* ordered ZnS<sub>0.5</sub>Se<sub>0.5</sub> (P3m1, trigonal): LDA theoretical band gap 1.34 eV
* perovskite KZnF3 (Pm-3m), -1% uniaxial strain along [001]: PBE+D3 volume 14.0 Å³/atom; vs expt.: unstrained KZnF3 (Pm-3m): volume 13.29 Å³/atom (diffraction)
* NaAgO (P4/mmm, tetragonal): GGA-PBEsol energy of formation -0.73 eV/atom
* fluorite-type cobalt disilicide, at 5 GPa: r²SCAN lattice constant a 5.272 Å, density 5.219 g/cm³, mean distance to the nearest neighbour 2.283 Å, shortest distance from Si to its first shell of neighbours 2.283 Å, longest distance from Si to its first shell of neighbours 2.283 Å, change in volume -2.349 %; vs expt.: CoSi2 (C1, Fm-3m) at ambient pressure: a = 5.35 Å; CoSi2 (CaF2 type, Fm-3m) at ambient pressure: density 4.92 g/cm³
* ordered GaSe<sub>0.5</sub>S<sub>0.5</sub> (P-6m2, hexagonal): PBE+D3(BJ) volume 23.2 Å³/atom
* AlGaNP (Cm, monoclinic): r²SCAN energy of formation -0.68 eV/atom
* rubidium aluminate (Fd-3m, cubic), with the lattice vectors of CsAlO<sub>2</sub>: GGA-PBEsol shear modulus (Hill average) 40.72 GPa, Young's modulus (Hill average) 105.4 GPa, elastic constant C11 108.6 GPa, elastic constant C12 73.51 GPa, elastic constant C44 70.71 GPa
* trigonal Te (P3121), +1% biaxial strain in the (0001) plane: GGA-PBEsol lowest optical phonon at the zone centre (negative if imaginary) 83.01 cm⁻¹
* ordered Mg<sub>0.25</sub>Zn<sub>0.75</sub>O (P3m1, trigonal), (0001) biaxial strain, ε<sub>∥</sub> = -3.6%, ε<sub>⊥</sub> = 0: RPBE (remark: doubtful: the differences between the cells may be largely numerical noise or rounding) hole mass (harmonic mean over directions) 0.906 m_e
* Y2MnCoPb2 (P-4m2): WC (remark: doubtful: it includes the strain energy of another functional's geometry) energy of formation -0.17 eV/atom
* Cu<sub>3</sub>MgS<sub>2</sub>Se<sub>2</sub> (P3m1, trigonal): GGA-PBEsol (remark: doubtful: it includes the strain energy of another functional's geometry) energy of formation -0.34 eV/atom
* Ni<sub>2</sub>RuSi<sub>6</sub> (P-3m1, trigonal): r²SCAN density of states within about 0.2 eV of the Fermi level 0.239 states/eV per atom
* V<sub>3</sub>WS<sub>4</sub>Te<sub>4</sub> (P3m1, trigonal): rVV10 net moment 0.23 μB/atom
* SrCa3Si8 (C222), -3.6% uniaxial strain along [010]: PBE+D3(BJ) theoretical band gap 0.00 eV
* Al2TaNbO8 (Cm), -1.5% biaxial strain in the (001) plane: GGA-PBE hole mass (harmonic mean over directions) 2.815 m_e, energy relative to the unstrained cell 6.866 meV/atom, mean in-plane stress, positive in tension -5.875 GPa
* ordered CdS<sub>0.4</sub>Se<sub>0.4</sub>Te<sub>0.2</sub> (I-4m2, tetragonal): mBJ mean electron mass 0.19 m_e
* FeMnSb (P4/nmm, tetragonal): r²SCAN (remark: doubtful: it includes the strain energy of another functional's geometry) energy of formation 0.07 eV/atom
* clinoenstatite-type magnesium metagermanate: HSE06@PBE theoretical band gap 4.18 eV; vs expt.: MgGeO3 (Pbca): optical gap 5.68 eV (polycrystal, 295 K, diffuse reflectance)
* ordered PbZr<sub>0.5</sub>Ti<sub>0.5</sub>O<sub>3</sub> (R3m, rhombohedral), under biaxial strain of -0.8% in the (0001) plane: GGA-PBEsol hole mass (harmonic mean over directions) 0.607 m_e, energy relative to the unstrained cell 1.716 meV/atom, mean in-plane stress, positive in tension -2.338 GPa
* Cu3Ti-type SnCu<sub>3</sub>: MACE-MPA-0 (machine-learned potential) volume 14.4 Å³/atom; vs expt.: volume 14.05 Å³/atom (diffraction)
* ordered BaZr<sub>0.5</sub>Ti<sub>0.5</sub>O<sub>3</sub> (P4mm, tetragonal): GGA-PBE volume 14.1 Å³/atom
* ordered In<sub>0.75</sub>Ga<sub>0.25</sub>Te (P3m1, trigonal), under biaxial strain of -3% in the (0001) plane: r2SCAN+D3(BJ) strain normal to the (0001) plane 2.090 %
* SnMgS<sub>3</sub> (R3m, rhombohedral), with the lattice vectors of MnSnS<sub>3</sub>: r2SCAN+rVV10 density of states within about 0.2 eV of the Fermi level 0.346 states/eV per atom
* LiBiCl4 (C2/m): PET-MAD-S 1.6+D3(BJ) (machine-learned potential) volume 25.5 Å³/atom